Calculated properties

| formula | space group | case | observed | functional | remark | highest zone-center phonon frequency [cm-1] |
|---|---|---|---|---|---|---|
| NaK₃Se₄O₁₀ | Pm | - | - | MACE-MPA-0+D3(BJ) (machine-learned potential) | without LO-TO splitting | 818 |
| chalcopyrite zinc germanium diphosphide | I-42d | +3.38% shear strain between [100] and [001] | unstrained ZnGeP2 (I-42d): highest zone-centre phonon = 399 cm⁻¹ (optical phonon spectroscopy) | r2SCAN+D3(BJ) | without LO-TO splitting | 404 |
| Ca3SeC3 | P-6m2 | - | - | rev-vdW-DF2 | without LO-TO splitting | 1685 |
| Cr₃VB₂ | Fmm2 | +1.6% uniaxial strain along [001] | - | DFT-HSE06 | without LO-TO splitting | 709 |
| AuGaTe2 | I-42d | - | - | PET-MAD-S 1.6+D3(BJ) (machine-learned potential) | without LO-TO splitting | 203 |
| ordered In₀.₅Ga₀.₅Te | I4/mcm | -1.5% uniaxial strain along [100] | - | DFT-r2SCAN | doubtful: differences from other cells or methods may come from unequal k-meshes, smearings or other settings; without LO-TO splitting | 229 |
| Sn₆Cu₃NiCo₂ | R-3 | at 16 GPa | - | DFT-r2SCAN | without LO-TO splitting | 310 |
| Zn₄Mg₂SeTe₅ | P3m1 | - | - | DFT-PBEsol | without LO-TO splitting | 296 |
| Nb₅VN₆ | P-62m | - | - | DFT-PBEsol | without LO-TO splitting | 677 |
| Cd₅MgS₂Te₄ | P3m1 | at 1.5 GPa | - | HISS | without LO-TO splitting | 384 |
| Rb₂CsCl₃ | P-3m1 | - | - | PET-MAD-S 1.6 (machine-learned potential) | without LO-TO splitting | 151 |
| AgBaSeF | P4/nmm | +3% uniaxial strain along [100] | - | PET-OMAD-S+D3(BJ) (machine-learned potential) | without LO-TO splitting | 261 |
| Hf₂NaN₃ | P-3m1 | - | - | DFT-r2SCAN | without LO-TO splitting | 651 |
| NbMoRh2Pt2Zn2 | C222 | - | - | SevenNet-l3i5 (machine-learned potential) | without LO-TO splitting | 197 |
| GaRhRuTa | F-43m | - | - | DFT-r2SCAN | without LO-TO splitting | 188 |
| MgCaRb₂As₂ | P-4m2 | - | - | PET-OMat-S (machine-learned potential) | without LO-TO splitting | 235 |